Relaxed structures from a DFT study of Sr on Pb's site in PbTiO3 (P4mm)

They can include metastable forms and reference structures, such as a clean host or a free molecule. Learned potentials proposed many of the starting structures, and made any amorphous part.

A periodic cell (O36Pb11SrTi12), relaxed in r2SCAN with forces of up to 0.11 eV/Å left:
60
Lattice="7.6846 -3.8423 4.4826 3.8423 7.6846 -4.4826 -3.8423 7.6846 4.4826" pbc="T T T"
O 3.843 5.748 -2.778
Ti 5.743 5.781 -2.331
O 1.848 1.851 -0.611
O 1.924 5.787 -0.582
O 5.757 5.769 -0.571
O 1.927 9.593 -0.584
Pb 0.009 3.844 0.113
Pb 3.841 3.849 0.119
Pb 7.682 3.843 0.11
Pb 0.014 7.686 0.099
Pb 3.836 7.684 0.109
Pb 7.687 7.673 0.104
Pb -0.002 11.528 0.114
Pb 3.826 11.527 0.112
O 1.934 0.002 1.714
O 5.764 -0.004 1.684
O 0.001 1.933 1.704
O 3.843 1.925 1.679
O 7.686 1.914 1.668
O 1.923 3.845 1.681
O 5.76 3.845 1.684
O 9.587 3.843 1.701
O 0 5.766 1.689
O 3.846 5.762 1.693
O 7.689 5.762 1.667
O 1.922 7.688 1.695
O 5.771 7.689 1.687
O -0.002 9.599 1.693
O 3.845 9.614 1.693
O 1.917 11.531 1.68
Ti 1.903 1.904 2.148
Ti 5.766 1.921 2.13
Ti 9.622 1.944 2.138
Ti 9.626 5.746 2.139
Ti 1.925 5.763 2.143
Ti 5.776 5.766 2.135
Ti 1.921 9.611 2.144
Ti 5.772 9.611 2.109
O 5.838 -1.994 3.87
O 1.915 1.918 3.909
O 5.776 1.923 3.889
O -1.996 5.839 3.866
O 1.927 5.766 3.902
O 5.786 5.766 3.895
O 1.923 9.611 3.903
O 5.853 9.682 3.866
Pb 3.845 3.842 4.532
Pb -0.009 7.686 4.597
Pb 3.839 7.689 4.592
O 3.843 1.933 6.127
O 1.935 3.841 6.132
O 5.743 3.842 6.141
O 3.839 5.748 6.132
O 5.755 -0.002 6.163
O -0.002 5.752 6.165
O 5.754 7.684 6.162
Ti 5.76 1.925 6.588
Ti 1.92 5.756 6.594
Ti 5.757 5.762 6.595
Sr 3.844 3.843 8.953

A periodic cell (O36Pb11SrTi12, charge +2), relaxed in r2SCAN with forces of up to 0.19 eV/Å left:
60
Lattice="7.6846 -3.8423 4.4826 3.8423 7.6846 -4.4826 -3.8423 7.6846 4.4826" pbc="T T T"
O 3.84 5.769 -2.9
Ti 5.678 5.674 -2.358
O 1.905 1.904 -0.632
O 5.639 5.71 -0.598
O 1.954 5.774 -0.639
O 1.923 9.528 -0.63
Pb 7.665 3.788 0.04
Pb 0.04 3.938 0.001
Pb 3.857 3.89 0.063
Pb 0.004 7.7 0.084
Pb 3.814 7.69 0.055
Pb 7.715 7.683 0.118
Pb 3.824 11.567 0.116
O 7.701 1.933 1.647
O 9.593 3.847 1.582
O 5.792 0.027 1.676
O 5.755 3.842 1.69
O 3.802 5.734 1.722
O 0.025 5.788 1.658
O 7.663 5.771 1.714
O 1.921 7.692 1.706
O 5.751 7.665 1.673
O 0.013 9.613 1.655
O 3.819 9.622 1.67
O 1.922 11.537 1.706
O 1.526 0.3 1.781
O 0.41 1.337 1.794
O 3.88 1.871 1.777
O 1.837 3.86 1.782
Ti 5.738 9.589 2.047
Ti 9.648 1.954 2.075
Ti 9.478 5.689 2.1
Ti 5.698 5.761 2.147
Ti 1.911 9.589 2.135
Ti 5.828 1.93 2.165
Ti 1.9 5.81 2.193
Ti 2.12 2.108 2.344
O 5.794 9.64 3.814
O 5.854 -1.923 3.911
O 5.864 1.863 3.93
O -1.922 5.832 3.891
O 5.752 5.772 3.908
O 1.889 9.601 3.901
O 1.842 5.837 3.955
O 2.012 2.002 4.112
Pb 0.067 7.731 4.522
Pb 7.63 7.671 4.509
Pb 3.887 3.892 4.635
Pb 3.859 7.693 4.568
O 5.766 7.701 6.118
O 5.942 -0.107 6.178
O 3.892 1.89 6.201
O 5.745 3.831 6.199
O 1.897 3.899 6.212
O 3.827 5.754 6.198
O -0.115 5.945 6.222
Ti 5.813 1.899 6.616
Ti 1.901 5.817 6.631
Ti 5.778 5.784 6.594
Sr 3.808 3.796 8.672

A periodic cell (O69Pb22SrTi23), relaxed in r2SCAN:
115
Lattice="-11.5269 3.8423 0 0 -11.5269 4.4826 -3.8423 7.6846 8.9651" pbc="T T T"
O -3.842 -1.927 1.671
O -9.601 0.002 1.67
O -5.764 -0.003 1.676
O -1.932 -0.003 1.699
O -11.527 1.911 1.7
O -7.687 1.918 1.667
O -3.844 1.925 1.669
O -9.597 3.843 1.696
Ti -9.605 -1.917 2.129
Ti -5.761 -1.926 2.128
Ti -1.904 -1.904 2.143
Ti -9.623 1.939 2.138
Ti -5.765 1.921 2.126
Ti -1.907 1.904 2.137
O -9.685 -5.84 3.868
O -5.759 -5.766 3.891
O -1.927 -5.758 3.89
O -9.602 -1.916 3.886
O -5.764 -1.924 3.885
O -1.919 -1.919 3.905
O -9.608 1.924 3.9
O -5.764 1.924 3.884
O -1.922 1.921 3.899
O -9.607 5.763 3.899
Pb -7.692 -7.686 4.587
Pb -3.844 -7.687 4.59
Pb -11.527 -3.845 4.587
Pb -7.686 -3.843 4.586
Pb -3.84 -3.84 4.579
Pb -11.527 0.005 4.582
Pb -7.686 0.005 4.577
Pb -3.839 0 4.58
Pb -11.527 3.844 4.588
Pb -7.692 3.843 4.585
Pb -3.843 3.832 4.576
O -1.928 -7.689 6.148
O -7.688 -5.759 6.146
O -9.6 -3.844 6.147
O -7.683 -1.922 6.15
O -5.766 -7.685 6.153
O -11.529 -5.753 6.18
O -3.844 -5.765 6.155
O -5.765 -3.839 6.153
O -1.921 -3.844 6.162
O -11.525 -1.925 6.156
O -3.842 -1.921 6.161
O -9.602 0 6.161
O -5.764 0.003 6.156
O -11.525 1.92 6.166
O -7.683 1.922 6.161
O -3.844 1.918 6.16
O -13.45 3.843 6.166
O -9.605 3.844 6.168
O -5.76 3.845 6.165
O -11.53 5.766 6.168
O -7.684 5.771 6.167
O -13.456 7.686 6.167
Ti -9.624 -5.78 6.618
Ti -5.769 -5.763 6.603
Ti -1.919 -5.769 6.606
Ti -9.603 -1.922 6.606
Ti -5.763 -1.915 6.608
Ti -1.919 -1.92 6.612
Ti -9.603 1.921 6.615
Ti -5.763 1.922 6.617
Ti -13.451 5.763 6.62
Ti -9.608 5.767 6.618
Ti -5.759 5.77 6.591
O -5.685 5.838 8.348
O -13.528 9.68 8.349
O -5.771 -5.767 8.361
O -13.447 -1.93 8.365
O -9.603 -1.927 8.365
O -5.769 -1.919 8.366
O -13.447 1.92 8.372
O -9.605 1.916 8.375
O -5.766 1.915 8.374
O -13.45 5.759 8.377
O -9.611 5.763 8.376
Pb -3.845 -3.841 9.014
Pb -11.531 -3.848 9.065
Pb -7.697 -3.844 9.058
Pb -11.52 -0.002 9.059
Pb -7.683 0.001 9.067
Pb -3.844 0.01 9.063
Pb -11.528 3.842 9.065
Pb -7.685 3.842 9.075
Pb -3.845 3.85 9.075
Pb -11.528 7.686 9.074
Pb -7.683 7.683 9.072
O -3.844 -5.746 10.612
O -9.611 -3.841 10.64
O -5.747 -3.842 10.614
O -11.532 -1.916 10.648
O -3.844 -1.937 10.617
O -13.467 -0.001 10.617
O -9.602 -0.005 10.638
O -5.761 -0.003 10.65
O -11.532 1.913 10.649
O -7.687 1.921 10.641
O -3.844 1.926 10.644
O -13.453 3.839 10.65
O -9.607 3.835 10.64
O -5.77 3.843 10.636
O -11.527 5.763 10.637
O -7.682 -1.927 10.65
Ti -13.455 -1.917 11.075
Ti -9.607 -1.924 11.1
Ti -5.76 -1.927 11.078
Ti -13.455 1.915 11.077
Ti -9.608 1.914 11.1
Ti -5.765 1.925 11.098
O -5.69 -2 12.834
O -9.607 -1.925 12.856
Sr -3.845 -3.843 13.433

A periodic cell (O36Pb11SrTi12), relaxed in HSE06 with forces of up to 0.13 eV/Å left:
60
Lattice="7.6846 -3.8423 4.4826 3.8423 7.6846 -4.4826 -3.8423 7.6846 4.4826" pbc="T T T"
Sr 3.844 7.685 -4.474
O 3.84 5.751 -2.782
Ti 5.74 5.78 -2.325
O 1.838 1.842 -0.642
O 1.922 5.781 -0.609
O 5.757 5.764 -0.605
O 1.927 9.595 -0.612
Pb 0.004 3.841 0.15
Pb 7.688 3.843 0.141
Pb 0.017 7.689 0.13
Pb 3.836 7.685 0.136
Pb 7.689 7.671 0.135
Pb 3.825 11.528 0.145
Pb 3.84 3.843 0.151
Pb -0.001 11.531 0.151
O 1.932 -0.002 1.703
O 5.769 -0.006 1.681
O 0 1.931 1.697
O 3.842 1.923 1.677
O 7.686 1.917 1.667
O 1.921 3.844 1.678
O 5.763 3.845 1.679
O 9.592 3.842 1.694
O -0.005 5.768 1.69
O 3.846 5.761 1.686
O 7.688 5.763 1.666
O 1.924 7.688 1.689
O 5.773 7.691 1.683
O -0.004 9.599 1.694
O 3.845 9.614 1.688
O 1.918 11.528 1.677
Ti 5.766 1.921 2.139
Ti 9.628 5.746 2.149
Ti 1.923 5.765 2.147
Ti 5.776 5.769 2.141
Ti 5.773 9.615 2.115
Ti 1.901 1.899 2.152
Ti 9.624 1.947 2.152
Ti 1.921 9.61 2.152
O 5.846 -2.001 3.836
O -2.003 5.846 3.841
O 5.86 9.689 3.834
O 1.915 1.916 3.873
O 5.776 1.922 3.858
O 1.926 5.767 3.866
O 5.783 5.765 3.86
O 1.925 9.61 3.87
Pb 3.842 3.841 4.561
Pb -0.009 7.69 4.634
Pb 3.844 7.695 4.624
O 3.843 1.934 6.12
O 1.937 3.843 6.124
O 5.742 3.843 6.134
O 3.84 5.749 6.126
O 5.755 0.003 6.164
O -0.001 5.753 6.165
O 5.754 7.684 6.164
Ti 5.755 1.929 6.605
Ti 1.923 5.754 6.6
Ti 5.756 5.761 6.604

A periodic cell (O36Pb11SrTi12, charge +2), relaxed in HSE06 with forces of up to 0.15 eV/Å left:
60
Lattice="7.6846 -3.8423 4.4826 3.8423 7.6846 -4.4826 -3.8423 7.6846 4.4826" pbc="T T T"
O 3.848 5.772 -2.886
Ti 5.684 5.65 -2.349
O 1.887 1.895 -0.667
O 1.952 5.781 -0.67
O 1.915 9.539 -0.654
O 5.642 5.702 -0.624
Pb 0.026 3.948 0.033
Pb 7.666 3.785 0.075
Pb 3.871 3.893 0.099
Pb -0.002 7.701 0.115
Pb 3.812 7.699 0.081
Pb -0.059 11.515 0.068
Pb 7.692 7.702 0.152
Pb 3.837 11.552 0.152
O 7.703 1.936 1.642
O 9.59 3.866 1.59
O 5.788 0.023 1.674
O 5.755 3.845 1.689
O 3.8 5.735 1.713
O 0.017 5.782 1.656
O 7.642 5.774 1.72
O 1.916 7.69 1.698
O 5.744 7.668 1.674
O 0.01 9.609 1.662
O 3.821 9.622 1.671
O 1.913 11.527 1.709
O 1.569 0.312 1.769
O 0.478 1.299 1.787
O 3.895 1.885 1.778
O 1.844 3.859 1.782
Ti 9.65 1.964 2.085
Ti 9.437 5.701 2.113
Ti 1.908 9.58 2.145
Ti 5.738 9.592 2.06
Ti 5.832 1.93 2.165
Ti 1.899 5.811 2.189
Ti 5.688 5.762 2.16
Ti 2.137 2.11 2.345
O -1.934 5.836 3.847
O 5.807 9.655 3.788
O 5.86 -1.936 3.87
O 5.875 1.861 3.894
O 1.841 5.845 3.914
O 5.737 5.771 3.883
O 1.89 9.595 3.872
O 2.019 2.001 4.086
Pb 0.078 7.722 4.559
Pb 3.856 7.693 4.603
Pb 3.881 3.892 4.658
O 5.769 7.707 6.119
O 5.934 -0.116 6.163
O 3.888 1.887 6.191
O 5.742 3.83 6.188
O 1.902 3.897 6.201
O 3.825 5.759 6.186
O -0.117 5.93 6.208
Ti 5.801 1.904 6.612
Ti 1.905 5.809 6.633
Ti 5.775 5.787 6.6
Sr 3.813 3.796 8.691

A periodic cell (O36Pb11SrTi12, charge +2), relaxed in DD-RSH-CAM with forces of up to 0.12 eV/Å left:
60
Lattice="7.6846 -3.8423 4.4826 3.8423 7.6846 -4.4826 -3.8423 7.6846 4.4826" pbc="T T T"
O 3.851 5.78 -2.876
Ti 5.684 5.635 -2.344
O 1.876 1.883 -0.692
O 1.946 5.779 -0.685
O 1.902 9.542 -0.66
O 5.639 5.687 -0.632
Pb 7.669 3.783 0.094
Pb 3.883 3.898 0.118
Pb 0.018 3.959 0.053
Pb -0.005 7.706 0.129
Pb 3.811 7.701 0.097
Pb -0.073 11.519 0.091
Pb 7.675 7.707 0.16
Pb 3.839 11.552 0.167
O 7.704 1.938 1.638
O 9.592 3.873 1.601
O 5.786 0.019 1.676
O 5.755 3.843 1.694
O 3.799 5.744 1.71
O 0.014 5.775 1.658
O 7.628 5.777 1.724
O 1.913 7.688 1.691
O 5.749 7.671 1.673
O 0.006 9.606 1.661
O 3.82 9.627 1.668
O 1.908 11.521 1.711
O 1.606 0.32 1.775
O 0.519 1.288 1.791
O 3.906 1.893 1.791
O 1.858 3.862 1.798
Ti 5.742 9.596 2.047
Ti 9.649 1.965 2.084
Ti 9.408 5.703 2.121
Ti 1.902 9.577 2.135
Ti 5.831 1.927 2.163
Ti 1.896 5.809 2.185
Ti 5.685 5.762 2.155
Ti 2.153 2.115 2.357
O -1.949 5.841 3.832
O 5.817 9.672 3.762
O 5.865 -1.948 3.851
O 5.89 1.848 3.882
O 5.732 5.778 3.868
O 1.836 5.857 3.899
O 1.889 9.588 3.851
O 2.022 1.999 4.087
Pb 0.09 7.721 4.578
Pb 3.855 7.688 4.62
Pb 3.882 3.898 4.666
O 5.768 7.711 6.12
O 5.908 -0.119 6.161
O 3.89 1.888 6.172
O 5.739 3.828 6.179
O 1.903 3.897 6.179
O 3.824 5.76 6.176
O -0.117 5.906 6.203
Ti 5.797 1.911 6.61
Ti 1.91 5.803 6.626
Ti 5.775 5.786 6.59
Sr 3.821 3.802 8.728

A periodic cell (O36Pb11SrTi12), relaxed in DD-RSH-CAM with forces of up to 0.14 eV/Å left:
60
Lattice="7.6846 -3.8423 4.4826 3.8423 7.6846 -4.4826 -3.8423 7.6846 4.4826" pbc="T T T"
Sr 3.844 7.684 -4.46
O 3.841 5.75 -2.782
Ti 5.74 5.78 -2.327
O 1.834 1.837 -0.658
O 1.922 5.78 -0.624
O 5.757 5.764 -0.619
O 1.927 9.595 -0.627
Pb 0.018 7.689 0.144
Pb 3.836 7.684 0.149
Pb 0.005 3.839 0.167
Pb 3.84 3.843 0.168
Pb 7.69 3.844 0.159
Pb 7.689 7.67 0.152
Pb -0.001 11.533 0.168
Pb 3.824 11.528 0.162
O 1.933 -0.002 1.702
O 5.769 -0.006 1.682
O 0 1.933 1.696
O 3.842 1.922 1.679
O 7.686 1.918 1.669
O 1.921 3.844 1.681
O 5.764 3.845 1.681
O 9.591 3.842 1.693
O -0.006 5.768 1.691
O 3.845 5.761 1.686
O 7.687 5.764 1.669
O 1.925 7.688 1.689
O 5.773 7.692 1.684
O -0.004 9.6 1.694
O 3.846 9.614 1.689
O 1.919 11.528 1.68
Ti 1.9 1.898 2.15
Ti 5.766 1.92 2.137
Ti 9.628 5.745 2.146
Ti 1.922 5.765 2.145
Ti 5.774 5.769 2.139
Ti 5.774 9.616 2.112
Ti 9.625 1.947 2.15
Ti 1.92 9.609 2.15
O 5.85 -2.005 3.82
O 5.776 1.922 3.844
O -2.007 5.85 3.825
O 5.782 5.765 3.845
O 5.863 9.693 3.818
O 1.915 1.915 3.858
O 1.926 5.767 3.851
O 1.925 9.609 3.856
Pb 3.842 3.841 4.575
Pb 3.844 7.696 4.642
Pb -0.011 7.69 4.65
O 3.843 1.934 6.119
O 1.937 3.843 6.123
O 5.742 3.843 6.132
O 3.841 5.749 6.125
O 5.755 0.004 6.166
O 0.001 5.754 6.167
O 5.755 7.682 6.166
Ti 5.754 1.931 6.603
Ti 1.925 5.753 6.597
Ti 5.755 5.759 6.601
